According to LDA (VWN), CaF2-type nickel disilicide(111) surface (9.4-Å-thick slab) (remark: doubtful: it includes the strain energy of another functional's geometry) has a γ_surf of 1.28 J m⁻².
At the r²SCAN level, gallia (R-3, no. 148) (remark: doubtful: it includes the strain energy of another functional's geometry) shows a formation energy per atom of -2.03 eV atom⁻¹. In experiments on Ga2O3 (C2/m), the formation enthalpy is -1079 kJ/mol.
According to LAK, Ta3WGe4Si4 (Cm, no. 8) (remark: doubtful: it includes the strain energy of another functional's geometry) has a mixing energy relative to WGeSi and TaGeSi in the Cm structure of -9.067 meV per atom.
At the GGA-PBE level, La3Al2GaO9 (P-3m1) shows a formation energy per atom of -3.08 eV atom⁻¹.
At the HSE06@PBE level, stannic oxide(0001) surface (P3_121, no. 152) (10.4-Å-thick slab) shows a theoretical lowest direct band-gap energy E_dir of 3.335 eV. Experiment gives bulk SnO2 (rutile, P42/mnm) a band gap of 3.59 eV.
At the GGA-PBEsol level, a manganese atom occupying an osmium lattice site (Mn_Os) in orthorhombic osmium diboride (Pmmn, no. 59) (substitution level 1/8) shows an electronic DOS in a window of about ±0.4 eV centered on the Fermi energy of 0.230 states/eV per atom.
At the GGA-PBEsol level, a titanium atom occupying a tantalum lattice site (Ti_Ta) in TaNbN2 (Imm2, no. 44) (substitution level 1/9) (remark: doubtful: it includes the strain energy of another functional's geometry) shows an energy of substitution of -0.66 eV.
At the GGA-PBE level, a neutral lithium interstitial (Li_i) in Zn2SnGeO6 (R3, no. 146) (40-atom simulation cell) shows a theoretical largest energy gap near the Fermi level of 1.059 eV and a theoretical highest occupied to lowest unoccupied eigenvalue gap of 0.000 eV.
According to GGA-PBEsol, the (001) surface of MnAu2 (I4/mmm) (4.3 Å film) has an electronic DOS in a window of about ±0.2 eV centered on the Fermi energy of 0.440 states/eV per atom, an electron spin polarization in an energy window around EF of -27.61 % and a maximum atom-resolved spin moment of 4.042 μB.
According to PBE+D3(BJ), a neutral S-on-Se antisite (site 2 of 7) in Sn4SSe7 (Pm) (24-atom cell, from the pure elements) has an E_form of -0.25 eV.
According to MACE-MPA-0 (machine-learned potential), Fe2CoNi (P4/mmm) has a bulk modulus K of 151 GPa.
According to GGA-PBE, Al (Fm-3m) has a volume per atom of 16.4 A^3/atom. In the lab, it shows a volume of 16.41 Å³/atom (diffraction).
At the GGA-PBEsol level, a neutral Au-on-Sb antisite in AuSn2Sb2 (P-1) (30-atom cell) shows an electronic DOS in a window of about ±0.4 eV centered on the Fermi energy of 0.405 states/eV per atom.
According to GGA-PBE, Ni2ZnCu(110) surface (Fm-3m, no. 225) (6.0-Å-thick slab) has a vacuum work function of 4.85 eV.
According to HSE06@PBE, W4SeS7 (R3m, no. 160) has a theoretical lowest direct band-gap energy E_dir of 2.068 eV.
According to r2SCANh, Pt substituting for Li in Li2PNO6 (R32) (12.5% Pt) (remark: doubtful) has a theoretical largest energy gap near the Fermi level of 1.672 eV.